Crystal; Space group; System; Functional; Remark; Result; measured
NbV3Au3; P6mm, no. 183; -; r2SCAN; "not the ground state; doubtful: two programs disagree under PBEsol"; mixing energy relative to Nb4Au3 and V4Au3 in the P6/mmm structure 57.45 meV per atom; -
Ru2TiCN2; I4/mmm, no. 139; -; r2SCAN; -; formation energy from the elements 0.01 eV/atom; -
LaSc2Zn; P4mm, no. 99; -; HSE06; -; "DOS within ~0.2 eV of EF 1.188 states/eV per atom; avg. Fermi velocity vF 1.907 10⁵ m/s; c11 78.21 GPa; c12 24.26 GPa; c13 43.78 GPa; c33 66.83 GPa"; -
Tl2Ga2AlN5; R3m, no. 160; -; PET-OMAD-S (machine-learned potential); -; "GH 61.49 GPa; isotropic Young's modulus in the Voigt–Reuss–Hill (VRH) scheme 161.4 GPa; c11 233.3 GPa; c12 93.17 GPa; c13 83.21 GPa; c33 314.5 GPa"; -
CaLaRh2; P4/mmm, no. 123; -; PBEsol; -; resistivity ρ at 300 K 17.5 μΩ-cm; -
stannite Cu2CdGeSe4; I-42m; -; BEEF-vdW; without LO-TO splitting; highest-frequency Γ mode without LO–TO splitting 243 1/cm; Cu2CdGeSe4 (Pmn21): highest zone-centre phonon 277 cm⁻¹ (powder, 295 K, micro-Raman)
Al4SeS5; P1, no. 1; -; PBEsol; -; "hole effective mass (harmonic mean over directions) 1.414 m_e; GH 22.63 GPa; isotropic Young's modulus in the Voigt–Reuss–Hill (VRH) scheme 54.93 GPa; highest phonon frequency at q = 0 for the cell used in the calculation 495.7 1/cm; mixing energy relative to Al2Se3 and Al2S3 in the Cc structure 2.467 meV per atom; Voigt-Reuss-Hill Poisson ratio ν_VRH 0.214"; -
infinite-layer CaCuO2; -; +2% biaxial strain in the (100) plane; PBEsol; -; "DOS within ~0.2 eV of EF 0.178 states/eV per atom; avg. Fermi velocity vF 6.664 10⁵ m/s; elastic strain energy 5.912 meV per atom; mean in-plane normal stress in the tension-positive convention 4.252 GPa"; -
VWMo2S6Se2; P1, no. 1; -; GFN1-xTB (tight binding); doubtful: it relaxed to a cell whose proportions differ from the given one's by over 8%; "DOS within ~0.4 eV of EF 0.645 states/eV per atom; highest phonon frequency at q = 0 for the cell used in the calculation 390.0 1/cm"; -
ScNi5; F-43m; -; PBEsol; -; compression modulus 186 GPa; -
TiTa3Nb2C3; P3m1; -; MS2; doubtful: it includes the strain energy of another functional's geometry; formation energy from the elements -0.58 eV/atom; -
ZrAuAl; F-43m, no. 216; -; PBEsol; -; "c44 65.67 GPa; Voigt-Reuss-Hill Poisson ratio ν_VRH 0.305; vL (polycrystal) 4.898 km s⁻¹; S-wave velocity of the polycrystalline material 2.594 km s⁻¹; Debye temperature derived from elastic moduli 316.1 K"; -